Simulation summary

At the MACE-MPA-0 (machine-learned potential) level, CuAu-ordered In0.5Ga0.5Sb (-1.2% uniaxial strain along [100]) shows a min. optical phonon freq. at Γ (imag. as negative) of 48.62 cm-1. According to HSE06@PBE, Zr2HfGeO8 [I-4, No. 82] has a computed electronic band gap of 6.2 eV. At the DFT (PBEsol) level, TaHf2VC2 [Cm] (remark: doubtful: it includes the strain energy of another functional's geometry) shows an E_form of -0.5 eV per atom. Experimentally, TaC (Fm-3m) has a volume of 11.04 Å³/atom (diffraction). At the DFT (PBEsol) level, tantalum(IV) carbide [P63/mmc, No. 194] (started as NiAs type) shows a mean atomic volume of 12 Å^3/atom. At the DFT-LDA level, ZrSnGe2Se8 [Pmm2, No. 25] shows a density of states within about 0.4 eV of the Fermi energy of 0.482 states/eV per atom. According to PET-OMat-S (machine-learned potential), a two-dimensional crystal of ordered MoS0.5Se1.5 (+3.2% uniaxial strain along a shortest lattice vector) has a strain-induced change in total energy of 8.910 meV/atom and a 2D uniaxial stress σ (positive in tension) of 2.766 N/m. At the DFT (PBEsol) level, YRbF4 [R-3m, No. 166] shows a mass density of 4.151 g/cm³, an average distance from each atom to its closest neighbor of 2.308 Å, an a of 3.991 Å, a cell parameter along the c axis of 21.78 Å and a mean Rb-site bond distance (CN = 6) of 2.745 Å. At the rVV10 level, SnF2Br2 [Cmmm, No. 65] (-1.2% biaxial strain in the (010) plane) shows a computed lowest direct bandgap of 0.931 eV.